Calculated properties

When NbC in F-43m is calculated with r2SCAN, the atomic volume is 14 A^3/atom. Measurements on NbC (Fm-3m) find a volume of 11.16 Å³/atom (diffraction).

When Ni7Pd in Fm-3m is calculated with PBE, the atomic volume is 12 A^3/atom.

When MgZnGe2O6 in Pmc21 is calculated with SevenNet-l3i5+D3(BJ) (machine-learned potential), the atomic volume is 9 A^3/atom.

When HgP4 in P41212 is calculated with r2SCAN, the atomic volume is 21 A^3/atom.

We ran PET-OMat-S (machine-learned potential) on YGa2AlN4 in Pm (under uniaxial strain of -0.8% in the [100] direction) and found that its atomic volume is 13 A^3/atom.

When Hf3V2N5 in Immm is calculated with SevenNet-l3i5 (machine-learned potential), the atomic volume is 11 A^3/atom.

We ran PBEsol on Ga3V3N8 in P-6 and found that its atomic volume is 13 A^3/atom.

When Li4PbSe2I2 in P4/mmm (under uniaxial strain of +2.4% in the [100] direction) is calculated with PET-MAD-S 1.6 (machine-learned potential), the atomic volume is 28 A^3/atom.

We ran PBE on Pb2ZrTiO6 in P4mm (ordered, space group P4mm, 33% unlike pairs) and found that its atomic volume is 14 A^3/atom.

When ordered PtGe0.375Si0.625 in Pm is calculated with PET-MAD-S 1.6 (machine-learned potential), the atomic volume is 16 A^3/atom.

We ran SevenNet-0 (machine-learned potential) on AlTaO4 in I41md and found that its atomic volume is 11 A^3/atom. In the lab, AlTaO4 (C2/m) shows a volume of 11.73 Å³/atom (diffraction).

When PtCu in Pm-3m is calculated with PET-OMat-S (machine-learned potential), the atomic volume is 14 A^3/atom.

We ran MACE-MPA-0 (machine-learned potential) on ZrP2 in Pnma (under uniaxial strain of -1.5% in the [010] direction) and found that its atomic volume is 16 A^3/atom. When unstrained ZrP2 (Pnma) is measured, the volume is 16.69 Å³/atom (diffraction).

We ran r2SCAN on WSi2 in P6/mmm and found that its atomic volume is 14 A^3/atom. In experiments on WSi2 (I4/mmm), the volume is 13.48 Å³/atom (diffraction).

We ran PET-MAD-S 1.6 (machine-learned potential) on Li2CaSiO4 in I-42m (at a pressure of 2.5 GPa) and found that its atomic volume is 10 A^3/atom. In the lab, Li2CaSiO4 (I-42m) at ambient pressure shows a volume of 10.33 Å³/atom (diffraction).

We ran SevenNet-0 (machine-learned potential) on TiSiO4 in Cmmm and found that its atomic volume is 9 A^3/atom.